Calculated properties

- Ta3W3Mo2 [Immm]: DFT (r2SCAN) average volume per atom 16.5 Å3/atom
- HfPtSi2 [Pmn21]: MACE-MPA-0 (machine-learned potential) average volume per atom 15.5 Å3/atom
- Sr2PdZn [R3m]: DFT (r2SCAN) average volume per atom 33.5 Å3/atom
- ordered Mg0.5Zn0.5S0.5Se0.5 [R3m]: DFT (r2SCAN) average volume per atom 22.7 Å3/atom
- ordered Ba2.5Sr0.5TaN3 [Amm2]: hybrid DFT (HSE06) average volume per atom 22.7 Å3/atom
- Ti2PtS4Se2 [Cm]: HSE06+D3 average volume per atom 20.2 Å3/atom
- AgAlO2 (silver aluminum oxide) [I-42d]: DFT-PBEsol average volume per atom 12.5 Å3/atom [experimental value: AgAlO2 (P63/mmc): volume 11.09 Å³/atom (diffraction)]
- Cu4CoSnSiS7 [P1]: DFT-PBEsol (remark: not the ground state) average volume per atom 18.0 Å3/atom
- Ta2Nb2Pt5 [Immm]: DFT-PBEsol average volume per atom 16.0 Å3/atom
- Zr3Co [Cmcm]: hybrid DFT (HSE06) average volume per atom 19.8 Å3/atom [experimental value: volume 19.83 Å³/atom (diffraction)]
- Mg2Ir2LiZn3 [C222]: TM average volume per atom 14.1 Å3/atom
- Rb5Cl4I [I4/mmm]: WC average volume per atom 38.4 Å3/atom